| Compound | Space group | System | Method | Result | measured |
|---|---|---|---|---|---|
| L21 MnNi2Sb | - | - | PBEsol | net magnetization 0.96 Bohr magnetons per atom | saturation moment per atom 0.8175 μB (low-temperature magnetization) |
| hexagonal BaAu2 | P6/mmm, #191 | - | r²SCAN | calculated energy band gap 0.00 eV | - |
| trigonal NbReSi | P31m, #157 | - | PBE | electronic density of states near the Fermi level (within about 0.4 eV) 0.584 states/eV per atom | - |
| Y2O3 | R-3c | (0001) surface, 7.6 Å film | PBE | specific surface energy 1.33 J m-2 | Y2O3 (cubic, Ia-3): mean surface energy 1.66 J/m² (surface enthalpy) |